Eu11Zn6As12 (C2/m): theory against experiment

Volume
- calculated, r2SCAN+rVV10: 23.87 Å³/atom
- expt.: 25.09 Å³/atom (200 K, diffraction)